Computed values

According to DFT (PBE), NiAs2 (space group C2/c) (+2% uniaxial strain along [001]) has a mean atomic volume of 18.2 Å³ per atom. As measured, unstrained NiAs2 (Pnnm) has a volume of 16.29 Å³/atom (diffraction).

At the PBE+D3(BJ) level, Sn2S3Se (space group P3m1) shows a mean atomic volume of 23.2 Å³ per atom.

According to r2SCAN meta-GGA, Be (space group #194) has a mean atomic volume of 7.9 Å³ per atom. As measured, Be (P63/mmc) has a volume of 8.11 Å³/atom (diffraction).

At the DFT-LDA level, α-Sn (+1.5% (001) biaxial strain) shows a mean atomic volume of 34.8 Å³ per atom. Experiment gives unstrained Sn (Fd-3m) a volume of 34.19 Å³/atom (diffraction).

According to PET-OMat-S (machine-learned potential), Os3Ga (space group P63/mmc) has a mean atomic volume of 14.5 Å³ per atom.

At the MACE-MPA-0 (machine-learned potential) level, ordered ZnSe0.5S0.5 (space group #115) shows a mean atomic volume of 21.9 Å³ per atom.

At the r2SCAN meta-GGA level, ordered TiSi0.5Ge0.5 (space group #12) shows a mean atomic volume of 15.2 Å³ per atom.

According to r2SCAN meta-GGA, NbMo3C2N2 (space group P3m1) (+1.2% biaxial strain in the (0001) plane) has a mean atomic volume of 10.6 Å³ per atom.

According to MACE-MPA-0 (machine-learned potential), ordered Hg0.375Zn0.625S (space group #156) has a mean atomic volume of 22.6 Å³ per atom.

According to SevenNet-l3i5 (machine-learned potential), TiO2 (space group P42/nmc) has a mean atomic volume of 10.2 Å³ per atom. When TiO2 (P42/mnm) is measured, the volume is 10.39 Å³/atom (diffraction).

At the r2SCAN meta-GGA level, CaGeSb2Zn (space group #187) shows a mean atomic volume of 29.0 Å³ per atom.

According to MACE-MPA-0 (machine-learned potential), N5Nb3Zr2 (space group #166) (P = 20 GPa) has a mean atomic volume of 10.9 Å³ per atom.

According to MS2, N2OSiTi (space group #9) (P = 8 GPa) has a mean atomic volume of 12.5 Å³ per atom.

At the DFT (PBEsol) level, In2TiAlSbAs3 (space group Cm) shows a mean atomic volume of 26.6 Å³ per atom.

At the GFN1-xTB (tight binding) level, NbSSe (space group #160) shows a mean atomic volume of 16.6 Å³ per atom.

According to DFT (PBE), wurtzite CdSe has a mean atomic volume of 29.6 Å³ per atom. When it is measured, the volume is 28.05 Å³/atom (diffraction).

According to MEAM (force field), Co6FeMn (space group #123) has a mean atomic volume of 11.2 Å³ per atom.

At the PET-OMat-S (machine-learned potential) level, B2 AlRu shows a mean atomic volume of 13.6 Å³ per atom. Measurements on it find a volume of 13.39 Å³/atom (diffraction).

According to r2SCAN meta-GGA, C2SiTi (space group #156) (+1% (0001) biaxial strain) has a mean atomic volume of 11.9 Å³ per atom.

According to DFT-LDA, SeZn (space group #225) has a mean atomic volume of 17.7 Å³ per atom. As measured, SeZn (F-43m) has a volume of 22.55 Å³/atom (diffraction).

According to PET-OMAD-S+D3(BJ) (machine-learned potential), BiSbSeTe2 (space group #12) (+1.6% (100) biaxial strain) has a mean atomic volume of 29.2 Å³ per atom.

According to RPBE, Ge2PbSn (space group #160) (uniaxial strain ∥ [0001]: -0.5%) has a mean atomic volume of 32.9 Å³ per atom.

At the PET-OMAD-S (machine-learned potential) level, AlAs2Ga2P (space group #44) shows a mean atomic volume of 21.9 Å³ per atom.

At the DFT (PBEsol) level, ordered GaAs0.5Sb0.5 (space group #115) (P = 0.5 GPa) shows a mean atomic volume of 25.5 Å³ per atom.

According to Stillinger-Weber (force field), Cd2Hg4S3Te3 (space group #156) has a mean atomic volume of 29.0 Å³ per atom.

At the DFT (PBEsol) level, CHf4Mo4N7 (space group #38) (P = 5 GPa) shows a mean atomic volume of 10.5 Å³ per atom.

At the DFT (PBEsol) level, ordered Hg0.25Zn0.75Te (space group #38) (uniaxial strain ∥ [010]: -3%) shows a mean atomic volume of 29.2 Å³ per atom.

According to GFN1-xTB (tight binding), AlAs3Ga2 (space group #44) (uniaxial strain ∥ [010]: +1.6%) has a mean atomic volume of 23.4 Å³ per atom.

At the PET-OMat-S (machine-learned potential) level, Ir2NiPtSi4 (space group #6) (uniaxial strain ∥ [100]: +1.2%) shows a mean atomic volume of 14.2 Å³ per atom.

According to PET-OMat-S (machine-learned potential), AlGaInP3 (space group #156) has a mean atomic volume of 22.6 Å³ per atom.

According to DFT (PBEsol), ordered Al0.5In0.5N (space group #160) (+1% (0001) biaxial strain) has a mean atomic volume of 13.1 Å³ per atom.

According to MACE-MPA-0 (machine-learned potential), ordered Ga0.875Al0.125As0.75Sb0.25 (space group #6) has a mean atomic volume of 25.2 Å³ per atom.